Al2LaSe6Y (space group R32) / PBEsol / density 5.503 g/cm³ / mean distance to the nearest neighbour 2.588 Å / lattice constant a 7.080 Å / lattice constant c 15.76 Å / mean distance from the Se site to its 2 nearest neighbours 2.524 Å
CoCsCuF5 (space group C2/c) / r2SCAN / largest spin moment on one atom 2.770 μB
Cd2TeSe (space group P-4m2) / PBEsol+D3(BJ) / calculated band gap 0.32 eV
AlAs2Ga2N (space group Pm) / MACE-MPA-0 (machine-learned potential) / lowest optical phonon at the zone centre (negative if imaginary) 60.56 cm⁻¹
Al (space group Fm-3m), -1% uniaxial strain along [111] / PBEsol / volume 16.1 Å³ per atom [measured: unstrained Al (Fm-3m): volume = 16.41 Å³/atom (diffraction)]
ordered GaTe0.5Se0.5 (space group Fmmm), (001) biaxial strain, ε = +0.5% / PBE / energy relative to the unstrained cell 0.191 meV/atom / mean in-plane stress, positive in tension 0.332 GPa
Ag3Cu3Sn2 (space group Pm), under +4.5% shear between [010] and [100] / PBEsol / mean distance to the nearest neighbour 2.721 Å / shortest distance from Ag to its first shell of neighbours 2.693 Å / longest distance from Ag to its first shell of neighbours 3.128 Å
h-BN (space group P63/mmc), -2.4% uniaxial strain along [1-100], other dimensions held / rev-vdW-DF2 / energy relative to the unstrained cell 14.90 meV/atom / uniaxial stress, positive in tension -22.38 GPa